formula	symmetry	case	measured	theory	remark	average volume per atom [Å³/atom]
Ba2AlTaO6	Fm-3m	-	-	SevenNet-l3i5 (machine-learned potential)	-	13.1
CoAuP	P4/nmm	-	-	WC	-	13.8
tetragonal Ir₈Mn	I4/mmm	-	-	r2SCAN+rVV10	-	13.9
hexagonal Au₃Zn	P6₃/mmc	-	Au3Zn (Cmce): volume 16.26 Å³/atom (diffraction)	AM05	-	16.1
MgPb4Se4S	Immm	-	-	PET-MAD-S 1.6 (machine-learned potential)	-	27.4
rhombohedral AsB₄N₂P	R3m	uniaxial strain ε = +1.6% along [112̄0]	-	GFN1-xTB (tight binding)	-	9.4
antiperovskite InNSc₃	Pm3̄m	-	volume 17.60 Å³/atom (diffraction)	PBEsol	-	17.2
trigonal BaILuO₆	P312	(0001) biaxial strain, ε = +3%	-	BLYP	-	18.4
ZnBiI	Cmcm	-	-	rVV10	-	37.0
T-NbO₄Y	-	-	NbO4Y (C2/c): volume 12.22 Å³/atom (diffraction)	PBEsol	-	12.1
monoclinic Mo₂O₈Zr	C2/c	uniaxial strain ε = -1.5% along [001]	unstrained Mo2O8Zr (C2/c): volume 13.00 Å³/atom (diffraction)	PBEsol	-	12.8
SrPdAuSi2	I-4m2	+1.2% uniaxial strain along [110]	-	vdW-DF2	-	21.3
monoclinic BHf	P2₁/m	-	-	r2SCAN	-	12.9
monoclinic Ge₂NbSi₂W	Cm	-	-	SevenNet-0 (machine-learned potential)	-	15.2
monoclinic TiV₁₀Zr	C2/m	-	-	WC	-	14.1
cubic CrRu₃	Pm3̄m	-	-	PBEsol	-	12.9
LiCuGa2Se2S2	C2	-	-	rev-vdW-DF2	-	21.2
Zn3Se2Te	Imm2	+1.5% biaxial strain in the (001) plane	-	SevenNet-l3i5+D3(BJ) (machine-learned potential)	-	24.7
hexagonal Al₂AuNiTi₂	P6̄m2	-	-	EAM (force field)	-	16.8
B3As2N	Cmc21	-	-	PBEsol	-	10.6
rhombohedral CGe₃NbSi₃	R3m	-	-	HSE06	-	18.8
orthorhombic Co₄Ge₄Zr₃	Immm	(001) biaxial strain, ε = -1.6%	-	HSE06	-	14.3
Ba4N2FI	R-3m	-	-	PET-MAD-S 1.6 (machine-learned potential)	-	27.3
monoclinic AlAs₂Ga₂InN₂	Pm	2 GPa	-	r2SCAN+SOC	-	17.0
tetragonal Al₂CdSe₄	P4̄2m	-	Al2CdSe4 (I-4): volume 25.20 Å³/atom (diffraction)	r2SCAN	-	25.9
tetragonal Ag₂NiO₂Se₂Sr₂	I4/mmm	-	-	MS-PBEl	doubtful	18.4
rhombohedral AuCuLaMg	R3m	-	-	r2SCAN+SOC	-	22.2
ZrV	P4/nmm	-	-	PET-OMAD-S (machine-learned potential)	-	17.5
V5Pt3	P-4m2	-	-	r2SCAN-L	-	14.2
beta-P₂W	-	(100) biaxial strain, ε = +1%	unstrained P2W (Cmc21): volume 14.64 Å³/atom (diffraction)	HSE06	-	14.7
rhombohedral AuLa₂Pt	R3m	-	-	MS-PBEl	-	28.5
cubic Lu₂NiZn	Fm3̄m	-	-	PET-OMat-S (machine-learned potential)	-	19.3